DFT results

According to DFT (r2SCAN), BaFe$_{2}$Al$_{9}$ (space group #191) has a bulk modulus of 79 GPa. Experiment gives it a bulk modulus of 75 GPa (295 K, synchrotron powder XRD to 7 GPa).
At the r2SCAN+rVV10 level, Ba$_{2}$In (space group #62) shows a volume of 43 Å³ per atom.
According to DFT (r2SCAN), BiScS$_{3}$ (space group #161) has an electronic permittivity of 9.37.
According to r2SCAN+DMFT at 600 K with a fixed double counting, W$_{3}$Mn$_{2}$ (space group #123) (double counting: fixed, bands: r2scan, kelvin: 600) has a resistivity's change with a tenth of the assumed scattering rate of 72 %.
At the r2SCAN+rVV10 level, HgIn$_{4}$Te$_{3}$ (space group #13) shows a volume of 29 Å³ per atom.
At the DFT (r2SCAN) level, Pt2Te2Se (space group R-3m) (remark: metallic, and in good metals electrons carry most of the heat) shows a Debye mean of the sound speeds of 1.37 km/s, a highest sound speed in any direction of 3.68 km/s, a lowest sound speed in any direction of 0.98 km/s, an acoustic impedance of a polycrystal of 24.8 MRayl and a least lattice thermal conductivity at 300 K by Cahill's model of 0.35 W/(m K).
At the r2SCAN, intrinsic part, bands filled at 300 K level, niobium monoarsenide (space group #62) shows a spin Hall conductivity in r2SCAN with the spin along its own flow of 85 ħ/e S/cm and a spin Hall conductivity in r2SCAN of -280 ħ/e S/cm.
At the hybrid DFT (HSE06) level, CsMoO$_{2}$F$_{3}$ (space group #74) shows a theoretical least direct gap of 5.30 eV, a theoretical band gap with spin-orbit coupling of 5.27 eV, a density of 3.93 g/cm³ and an energy above competing phases of -51 meV/atom. Experimentally, CsMoO2F3 (phase not stated) has a density of 4.19 g/cm³ (powder, direct density measurement).
At the DFT (r2SCAN) level, NaTl$_{2}$Pb (space group #139) shows a volume of 28 Å³ per atom.
According to hybrid DFT (HSE06), AgMg$_{2}$AlSe$_{4}$ (space group #121) has an energy of formation of -1.1 eV per atom.
According to HSE06, on the structure from r2SCANh, of the electrons alone, at long wavelengths, KNbS5 (space group P21/c) has a refractive index in HSE06 of 2.308 and a birefringence in HSE06 of 0.610.
According to Boltzmann equation in r2SCAN, with Sn's mass set to 69.7, LuSnSbO$_{6}$ (space group #149) (temperature: 300, grain: 20, mass of: Sn, mass: 69.7) has a mean lattice thermal conductivity in grains of 20 nm at 300 K by the Boltzmann equation in r2SCAN, with one element's mass changed of 4.30 W/(m K).